First-principles data

1. Hf in Fm-3m, cubic: PBEsol V/N 21 A^3/atom; vs experimental value: Hf (P63/mmc): volume 22.35 Å³/atom (diffraction)
2. Zn₅S₂SeTe₂ in I-4m2, tetragonal: PBE V/N 24 A^3/atom
3. InGaAl2Sb4 in P-4m2: PBE V/N 32 A^3/atom
4. calcium iron niobium oxide (Ca₂FeNbO₆) in P2₁/m, monoclinic: PBE+U V/N 12 A^3/atom
5. GaAlNSb in P3m1: SevenNet-l3i5 (machine-learned potential) V/N 18 A^3/atom
6. Co₄AgCu₃ intermetallic in I4/mmm, tetragonal: EAM (force field) V/N 12 A^3/atom
7. Y2CoGa8 in P4/mmm, +2% uniaxial strain along [001]: r²SCAN V/N 18 A^3/atom
8. copper gallium aluminum selenide (Cu₂GaAlSe₄) in I-4, tetragonal, +1.5% uniaxial strain parallel to [100]: PBEsol V/N 22 A^3/atom
9. hcp Mg in P63/mmc, at 4 GPa: r²SCAN V/N 21 A^3/atom; vs experimental value: Mg (P63/mmc) at ambient pressure: volume 23.79 Å³/atom (diffraction)
10. barium strontium zirconium oxide (BaSrZr₂O₆) in Amm2, orthorhombic, (100) in-plane biaxial strain of -1.5%: PBEsol V/N 14 A^3/atom
11. inverse perovskite Sr₃PbO: PET-MAD-S 1.6 (machine-learned potential) V/N 28 A^3/atom; vs experimental value: volume 27.32 Å³/atom (diffraction)
12. GeScSbTe₄ in R3m, rhombohedral: LDA V/N 29 A^3/atom
13. thallium sodium iodide (TlNaI₂) in P4/mmm, tetragonal: PBEsol V/N 34 A^3/atom
14. antifluorite Li2Te in Fm-3m, -1.5% uniaxial strain along [001]: PBEsol V/N 22 A^3/atom; vs experimental value: unstrained Li2Te (Fm-3m): volume 22.93 Å³/atom (diffraction)
15. Fe2P-type BaCl₂: LDA V/N 27 A^3/atom; vs experimental value: BaCl2 (Fm-3m): volume 32.95 Å³/atom (diffraction)
16. Mg2Cd2Zn3Te7 in R3m: PBE V/N 33 A^3/atom
17. rutile GeO₂, 15 GPa: PBE+D3 V/N 9 A^3/atom; vs experimental value: GeO2 (P42/mnm) at ambient pressure: volume 9.21 Å³/atom (diffraction)
18. Ag2Li3F5 in I4/mmm, at 3 GPa: PBEsol V/N 10 A^3/atom
19. SnSi₃C₄ in P-43m, cubic, 4 GPa: r²SCAN V/N 11 A^3/atom
20. CuHgO2 in P3m1: MACE-MPA-0 (machine-learned potential) V/N 15 A^3/atom
21. Co₆Ag intermetallic in P-3m1, trigonal: EAM (force field) V/N 12 A^3/atom
22. MoSi7C8 in R3m, at 4 GPa: GFN1-xTB (tight binding) V/N 11 A^3/atom
23. Cu₄NH in P-43m, cubic: PBEsol V/N 11 A^3/atom
24. Mg₂Pb intermetallic in Fm-3m, cubic: PET-OMat-S (machine-learned potential) V/N 28 A^3/atom; vs experimental value: volume 26.62 Å³/atom (diffraction)